PBEsol predicts that TiAlN2 (P4/mmm) has an average DOS within approximately ±0.2 eV of the Fermi level of 0.253 states/eV per atom, an average Fermi velocity of 6.696 10⁵ m/s, a VRH shear modulus G of 197.8 GPa, a Young's modulus (Voigt–Reuss–Hill average) of 478.2 GPa, a stiffness matrix element C11 of 578.5 GPa and a stiffness matrix element C12 of 103.1 GPa. As measured, Ti0.5Al0.5N (alloy) has a Young's modulus of 450 GPa (film, approximate, sputtered coating, residual stress -1.5 GPa). GFN1-xTB (tight binding) predicts that SnSi4C5 (Imm2) (+0.5% biaxial strain in the (001) plane) (remark: doubtful) has an electron band mass of 0.45 mₑ. PBE predicts that CdNi3Ge4S8 (Pm) has a cell volume per atom of 22 Å³ per atom. LAK gives Sc2BiTiO6 (R3) a total magnetic moment per atom of 0.1 μ_B/atom. PBE0 gives BiSb (bismuth antimonide) (P2/c) a theoretical electronic band gap of 0.0 eV. PBE+U predicts that GaMnSr2F9 (P21) has an a of 5.975 Å, a b-axis length of 7.548 Å, a c of 8.575 Å and a conventional unit cell angle β of 94.20 deg. r2SCAN predicts that Al2InSb3 (Imm2) has a compression modulus of 52 GPa. HSE06@PBE predicts that CO2 (P3221) (at 7.5 GPa) has a theoretical minimum direct band gap of 8.966 eV. PBEsol gives KLaTi2O6 (Fm-3m) a calculated density of 5.229 g/cm^3, a mean distance to the closest neighbouring atom of 2.104 Å, an a of 7.773 Å and a minimum Ti–neighbor distance d_min of 1.943 Å. LDA gives K2ThF6 (P-62m) a formation energy from the elements of -3.9 eV atom⁻¹. PET-OMAD-S (machine-learned potential) predicts that SnSi3 (P3m1) has a cell volume per atom of 23 Å³ per atom. PBEsol gives In2B2P3As (R3m) a theoretical electronic band gap of 0.0 eV. MACE-MPA-0 (machine-learned potential) predicts that GaInSe3 (R32) (remark: without LO-TO splitting) has a highest phonon wavenumber at q = 0 (without LO–TO splitting) of 192 cm⁻¹. PBE predicts that rock-salt LaAs (Fm-3m) (+3% biaxial strain in the (001) plane) has a calculated density of 5.681 g/cm^3, a mean distance to the closest neighbouring atom of 3.070 Å, a minimum first-shell coordination distance d_min of As of 3.070 Å, a longest As bond length in the first coordination shell of 3.191 Å and an out-of-plane strain normal to (001) of -0.899 %. PBE+D3(BJ) predicts that Sn2TaS3Se3 (P3m1) has a calculated density of 6.159 g/cm^3, a mean distance to the closest neighbouring atom of 2.602 Å, an a of 3.626 Å, a c of 17.79 Å and an average distance from the Ta site to its 6 nearest neighbors of 2.628 Å. PET-MAD-S 1.6 (machine-learned potential) predicts that ScAgCaN2 (R3m) has a compression modulus of 86 GPa. LDA gives ScInO3 (P3m1) (remark: doubtful) a directional harmonic mean hole mass ⟨1/mh*⟩⁻¹ of 1.230 mₑ. PBE gives Ge2C (P3m1) a calculated density of 5.644 g/cm^3, a mean distance to the closest neighbouring atom of 2.079 Å, an a of 3.435 Å, a c of 9.054 Å and an average distance from the C site to its 4 nearest neighbors of 2.062 Å. PBEsol gives ordered Zr0.75Ti0.25O2 (P-4m2) a theoretical minimum direct band gap of 2.374 eV. PBEsol gives LaAlO3 (lanthanum aluminum oxide) (Imma) ((001) plane strained biaxially by -2%) (remark: doubtful) a directional harmonic mean hole mass ⟨1/mh*⟩⁻¹ of 0.969 mₑ. PBEsol predicts that fcc ruthenium metal has a compression modulus of 339 GPa. In experiments on Ru (hcp, P63/mmc), the bulk modulus is 348 GPa (powder, 300 K, diamond-anvil cell x-ray diffraction). PET-OMAD-S+D3(BJ) (machine-learned potential) gives Mg7ZnO8 (Cmmm) a cell volume per atom of 9 Å³ per atom. r2SCAN gives HfLaNO2 (Pmma) (at 12 GPa) a longest O bond length in the first coordination shell of 2.097 Å and a volumetric strain of -5.504 %. PBE gives ordered W0.5Mo0.5N (P-3m1) ((10-10) plane strained biaxially by +2.4%) an average DOS within approximately ±0.2 eV of the Fermi level of 0.500 states/eV per atom, an average Fermi velocity of 6.703 10⁵ m/s, an E_strain of 26.43 meV per atom and a ⟨σ∥⟩ (tension positive) of 16.84 GPa. PBE+D3(BJ) gives In2B4Sb3P3 (Amm2) a formation energy from the elements of 0.3 eV atom⁻¹. PBE+D3(BJ) predicts that Al3Se2S (Cm) has a calculated density of 3.193 g/cm^3, a mean distance to the closest neighbouring atom of 2.381 Å, an a of 16.25 Å, a b-axis length of 3.670 Å, a c of 11.75 Å and a conventional unit cell angle β of 126.5 deg. PBE gives BaSrHf2O6 (I-42m) an a of 5.868 Å, a c of 8.400 Å, a calculated density of 7.782 g/cm^3, a mean distance to the closest neighbouring atom of 2.228 Å, a minimum first-shell coordination distance d_min of Hf of 2.100 Å and a longest Hf bond length in the first coordination shell of 2.101 Å. PW91 predicts that SnZrSrBaO6 (F-43m) (+3% axial strain in the [001] direction) has an E_strain of 8.803 meV per atom and a uniaxial stress (+ tensile, − compressive) of 6.382 GPa. LDA predicts that Al2Ga2SiO8 (Cm) (biaxially strained by +1.5% in the (001) plane, cell otherwise fixed) has an electron band mass of 0.35 mₑ. LDA gives HgZnTe2 (P-4m2) a cell volume per atom of 30 Å³ per atom. r2SCAN gives Pd3As (I-4) ((001) plane strained biaxially by -2%) an out-of-plane strain normal to (001) of 3.138 %. PBE predicts that B2 nickel monoaluminide ((110) plane strained biaxially by -2%) has a calculated density of 6.047 g/cm^3, a mean distance to the closest neighbouring atom of 2.456 Å, a minimum first-shell coordination distance d_min of Al of 2.456 Å, a longest Al bond length in the first coordination shell of 2.508 Å and an out-of-plane strain normal to (110) of 1.127 %. As measured, unstrained NiAl (Pm-3m) has a density of 5.9 g/cm³ (298 K).